Calculated properties

Bi3SbSe2Te4, neutral Te vacancy (next to 1 Bi and 2 Sb) in a sheet, periodic cell with 20 atoms by HSE06@PBE -> calculated widest gap near the Fermi level 0.653 eV, calculated gap between filled and empty levels 0.545 eV
3R-NbSe2, 2D sheet, 4-layer-thick film by rev-vdW-DF2 -> work function 5.8 eV [experimental value: NbSe2 (P63/mmc): work function = 5.9 eV]
jadeite (NaAlSi2O6) by HSE06@PBE -> calculated band gap 7.3 eV
ordered RuGe0.5Si0.5 (001) surface (#4), slab thickness = 4.8 Å by rSCAN -> work function 4.8 eV
Ga3Al3P5As (#25), S substituting for P (site 1 of 3), 1 out of 10 by PBE -> lattice constant a 3.920 Å, lattice constant b 11.94 Å, lattice constant c 5.491 Å, mean distance from the doped site to its 4 nearest neighbours 2.467 Å, change in volume per atom 0.599 %
ordered K0.5Na0.5HS (#6) by mBJ -> hole mass (harmonic mean over directions) 1.596 m_e
corundum-type In2O3 (#167), Mo substituting for In, 1 out of 12 by RPBE (remark: doubtful: the moment doesn't fit the electron count, so bands are partly filled on this k-mesh) -> net spin moment of the cell 2.555 μB, largest spin moment on one atom 1.993 μB
Al2Cu intermetallic (#71), Sn substituting for Al, 1 out of 18 by PBEsol -> lattice constant a 2.862 Å, lattice constant b 3.791 Å, lattice constant c 8.111 Å, mean distance from the doped site to its 12 nearest neighbours 2.824 Å, change in volume per atom 2.625 %